compound, space group, method, remark, result, experiment
C2H2N4O12, P2_1/c, r²SCAN+D3(BJ), -, lattice constant a 7.572 Å; lattice constant b 7.276 Å; lattice constant c 8.224 Å; density 2.027 g/cm³; mean distance to the nearest neighbour 1.214 Å; β of the conventional cell 97.72 °, "a = 7.549, b = 7.3, c = 8.376 Å (single crystal, 173 K, single-crystal X-ray diffraction, on the paper's own axes)"
SbI3, C2/m, optB86b-vdW, -, computed smallest direct gap 1.893 eV, SbI3 (R-3): band gap 2.3 eV
Au2HgSiSTe3, Cm, GGA-PBEsol, -, energy of formation -0.1 eV/atom, -
SrLaFeSnO6, Pc, CAM-B3LYP, not the ground state, volume 13 Å³/atom, -